First-principles data

Q: What does r2SCANh give for SrTiO3 (strontium titanium oxide) [R3m] (under biaxial strain of +2.25% in the (11-20) plane) (remark: doubtful: the cells may differ in a second way, such as a distortion that only some of them made, so their differences needn't come from the stated change)?
A: The computed energy band gap is 3.47 eV.
When unstrained SrTiO3 (cubic perovskite, Pm-3m) is measured, the band gap is 3.1 eV.

Q: What does PBE0@PBE give for Ge3Si3N8 [R3] (under biaxial strain of +1.5% in the (0001) plane)?
A: The computed energy band gap is 4.63 eV.

Task: estimate the HSE03 result for KMoS2 (potassium molybdenum sulfide) [P-1] (+2% uniaxial deformation along [100]).
Answer: computed energy band gap 1.22 eV

Task: estimate the HSE06@PBE result for a 2D sheet of PtSe2 (platinum selenide).
Answer: computed energy band gap 1.90 eV

Q: What does DFT (PBE) give for a 2D sheet of SnO (tin oxide)?
A: The computed energy band gap is 3.07 eV.

Task: estimate the MS2 result for VMoO5 (vanadium molybdenum oxide) [I4mm].
Answer: computed energy band gap 0.00 eV
When VMoO5 (P4/n) is measured, the optical gap is 0.9 eV (direct allowed plot, lower of two edges, photoacoustic spectroscopy).

Task: estimate the DFT (r2SCAN) result for thiogallate-type CdAl2S4.
Answer: computed energy band gap 3.38 eV
In experiments on it, the band gap is 4.2 eV (tetragonal, approximate).

Q: What does rev-vdW-DF2 give for Al2B4N3As3 [P3m1]?
A: The computed energy band gap is 0.00 eV.

Task: estimate the DFT (r2SCAN) result for Sb4SeS [Pc].
Answer: computed energy band gap 0.00 eV

Q: What does HSE06@PBE give for InTe [C2/m] (remark: doubtful: the step to a band edge, which was taken from another method's bands, may not hold here)?
A: The computed energy band gap is 0.47 eV.
In the lab, InTe (I4/mcm) shows a band gap of 0.22 eV (polycrystal, optical absorption).

Task: estimate the LAK result for the Co-Rh compound CoRh [P-6m2].
Answer: computed energy band gap 0.00 eV

Q: What does DFT (PBE) give for SnSi5Ge6 [P3m1]?
A: The computed energy band gap is 0.00 eV.

Q: What does DFT (LDA) give for NiAs-type MnSe [P63/mmc] (+2% biaxial strain in the (0001) plane)?
A: The computed energy band gap is 0.00 eV.
Experiment gives unstrained MnSe (NaCl type, Fm-3m) a band gap of 2.5 eV.

Task: estimate the PW91 result for BC2O [P2221] (in the BC2N lattice).
Answer: computed energy band gap 0.00 eV

Task: estimate the DFT (PBE) result for MgPbZr2O6 (magnesium lead zirconium oxide) [Pmm2].
Answer: computed energy band gap 2.82 eV

Q: What does DFT (LDA) give for TaTi3Si4 [Pmmm] (+1.6% uniaxial strain along [100], other dimensions held)?
A: The computed energy band gap is 0.00 eV.

Task: estimate the vdW-DF-cx result for Bi2FeAlO6 (bismuth iron aluminum oxide) [R3] (remark: not the ground state).
Answer: computed energy band gap 0.77 eV

Task: estimate the vdW-DF-cx result for Ca2InTaO6 (calcium indium tantalum oxide) [P4/mmm].
Answer: computed energy band gap 1.13 eV

Task: estimate the hybrid DFT (HSE06) result for SbMnSe3 [C2/m].
Answer: computed energy band gap 0.00 eV

Q: What does DFT (r2SCAN) give for a 2D sheet of Sb2Te3?
A: The computed energy band gap is 0.95 eV.

Task: estimate the r2SCAN+rVV10 result for BaTaO3 [Pm-3m] (+2% biaxial strain in the (111) plane, other dimensions held).
Answer: computed energy band gap 0.00 eV

Task: estimate the DFT (LDA) result for the Cd-Bi compound CdBi2 [P6/mmm].
Answer: computed energy band gap 0.00 eV

Task: estimate the r2SCAN+SOC result for the Y-Ir compound YIr5 [P6/mmm].
Answer: computed energy band gap 0.00 eV

Task: estimate the HSE06@PBE result for PbCd2ZnSe4 (lead cadmium zinc selenide) [P3m1].
Answer: computed energy band gap 1.68 eV